Simulation summary

GFN1-xTB (tight binding) predicts that GeSi2 [C2/m] (+1.5% biaxial strain in the (001) plane) (remark: without LO-TO splitting) has a highest optical phonon frequency at Γ of 417 cm⁻¹.
LDA predicts that hcp Cu [P63/mmc] (remark: without LO-TO splitting) has a highest optical phonon frequency at Γ of 273 cm⁻¹.
PET-OMat-S (machine-learned potential) predicts that Hf3Si3N8 [C2] (remark: without LO-TO splitting) has a highest optical phonon frequency at Γ of 930 cm⁻¹.
GGA-PBE predicts that TiSiO4 [Cmmm] (+0.8% biaxial strain in the (010) plane) (remark: without LO-TO splitting) has a highest optical phonon frequency at Γ of 815 cm⁻¹.
GGA-PBE predicts that K3AgCr2O8 [P-3m1] (remark: without LO-TO splitting) has a highest optical phonon frequency at Γ of 955 cm⁻¹.
vdW-DF-cx gives MoSTe [R3m] (remark: without LO-TO splitting) a highest optical phonon frequency at Γ of 408 cm⁻¹.
PET-OMAD-S (machine-learned potential) predicts that Al5InN6 [P31m] (-1.5% biaxial strain in the (0001) plane) (remark: without LO-TO splitting) has a highest optical phonon frequency at Γ of 770 cm⁻¹.
MACE-MPA-0 (machine-learned potential) gives TaMo3C4 [Pm-3m] (remark: without LO-TO splitting) a highest optical phonon frequency at Γ of 396 cm⁻¹.
GGA-PBEsol gives alpha-KHF2 (+0.75% uniaxial strain along [110]) (remark: without LO-TO splitting) a highest optical phonon frequency at Γ of 1643 cm⁻¹. In the lab, unstrained KHF2 (I4/mcm) shows a highest zone-centre phonon of 1450 cm⁻¹ (infrared absorption between 90 and 293 K).
GGA-PBE gives NiFe [Pm-3m] (remark: without LO-TO splitting) a highest optical phonon frequency at Γ of 200 cm⁻¹.
GGA-PBE gives hexagonal NiSe [P63/mmc] (remark: without LO-TO splitting) a highest optical phonon frequency at Γ of 211 cm⁻¹.
PET-MAD-S 1.6 (machine-learned potential) predicts that NaMoN3 [Pm-3m] (remark: without LO-TO splitting) has a highest optical phonon frequency at Γ of 562 cm⁻¹.
GGA-PBE predicts that CsGeI2Br [Pmmm] (+2% biaxial strain in the (001) plane) (remark: without LO-TO splitting) has a highest optical phonon frequency at Γ of 124 cm⁻¹.
SevenNet-l3i5+D3(BJ) (machine-learned potential) gives MgSc2SnO6 [Imm2] (remark: without LO-TO splitting) a highest optical phonon frequency at Γ of 667 cm⁻¹.
r²SCAN predicts that MoSiAs [P4/nmm] (remark: without LO-TO splitting) has a highest optical phonon frequency at Γ of 447 cm⁻¹.
PBEsol+D3(BJ) predicts that wurtzite InAs [P63mc] (remark: without LO-TO splitting) has a highest optical phonon frequency at Γ of 225 cm⁻¹. Measurements on InAs (P63mc) find a highest zone-centre phonon of 217.2 cm⁻¹ (nanostructure, 78 K, Raman scattering).
GGA-PBEsol predicts that C [Fd-3m] (remark: without LO-TO splitting) has a highest optical phonon frequency at Γ of 1306 cm⁻¹. Experimentally, it has a highest zone-centre phonon of 1332.3 cm⁻¹ (diamond, Raman).
GGA-PBE predicts that InGa3Al2N6 [P-4m2] (-2.25% biaxial strain in the (110) plane) (remark: without LO-TO splitting) has a highest optical phonon frequency at Γ of 759 cm⁻¹.
r²SCAN gives β-PtO2 (-1.2% biaxial strain in the (001) plane) (remark: without LO-TO splitting) a highest optical phonon frequency at Γ of 732 cm⁻¹. In experiments on unstrained PtO2 (α, P-3m1), the highest zone-centre phonon is 560 cm⁻¹ (Eg, highest of Raman-active modes only, Raman scattering).
MACE-MPA-0+D3(BJ) (machine-learned potential) gives L12 Pd3Sn [Pm-3m] (-0.5% uniaxial strain along [111]) (remark: without LO-TO splitting) a highest optical phonon frequency at Γ of 212 cm⁻¹.
PBEsol+D3(BJ) gives GaBP2 [R3m] (remark: without LO-TO splitting) a highest optical phonon frequency at Γ of 735 cm⁻¹.
GGA-PBEsol gives LuCuNI [P3m1] (remark: without LO-TO splitting) a highest optical phonon frequency at Γ of 578 cm⁻¹.
GGA-PBE gives hexagonal-diamond Ge [P63/mmc] (+2.4% biaxial strain in the (10-10) plane) (remark: without LO-TO splitting) a highest optical phonon frequency at Γ of 268 cm⁻¹. As measured, unstrained Ge (4-layer polytype, P63/mmc) has a highest zone-centre phonon of 299 cm⁻¹ (powder, Raman).
PET-OMat-S (machine-learned potential) predicts that Ni2HgSe3 [P-3m1] (remark: without LO-TO splitting) has a highest optical phonon frequency at Γ of 280 cm⁻¹.